Experimentally, NaPb3 (Pm-3m) has a band gap of 0 eV (cubic, a metal, no gap). Within LDA, NaPb3 (Pm-3m) is found to have a calculated band gap of 0.00 eV.
Within HSE06@PBE, Na₂Zn₂CSe (P4mm, no. 99) (ε_[110] = +1.5%, uniaxial) is found to have a calculated band gap of 1.16 eV.
Within WC, MnFe (Pm3̄m, no. 221) (ε_[111] = +1.5%, uniaxial) is found to have a calculated band gap of 0.00 eV.
Experimentally, Ga0.5In0.5As (alloy) has a band gap of 0.8 eV (polycrystal, 100 K, direct, n = 5e16 to 2.5e18 cm-3, photoconductivity). Within HSE06, InGaAs₂ (Aem2, no. 39) is found to have a calculated band gap of 0.79 eV.
In the lab, unstrained PbI2 (hexagonal, P-3m1) shows a band gap of 2.3 eV (300 K, direct). 2H-PbI₂ ((0001) biaxial strain, ε = -1.5%) was studied in PBE0, where its calculated band gap equals 3.52 eV.
Measurements on Cd0.5Zn0.5S0.5Se0.5 (wurtzite, P63mc) find a band gap of 2.45 eV (film, 300 K, optical transmission). Within HSE06@PBE, CdZnSSe (P3m1, no. 156) is found to have a calculated band gap of 1.67 eV.
Ca₂SbTaO₆ (I4/m, no. 87) (under 6 GPa pressure) was studied in PBEsol, where its calculated band gap equals 1.46 eV.
In the lab, unstrained GeSe2 (P21/c) shows a band gap of 2.74 eV (at an unstated temperature). GeSe₂ (I4̄2d, no. 122) (ε_[001] = +1.5%, uniaxial) was studied in HSE06, where its calculated band gap equals 2.48 eV.
GeBi₃InTe₇ (P3m1, no. 156) was studied in r2SCAN, where its calculated band gap equals 0.17 eV.
HfZr₃O₈ (P4̄m2, no. 115) was studied in WC, where its calculated band gap equals 4.06 eV.
Within PBE, Sr₂TiNbO₆ (P4/mmm, no. 123) (+2.4% strain along the [001] axis, no transverse cell relaxation) is found to have a calculated band gap of 0.00 eV.
YLuAl₂O₆ (P3̄m1, no. 164) ((0001) biaxial strain, ε = +1.6%) was studied in HSE06@PBE, where its calculated band gap equals 5.21 eV.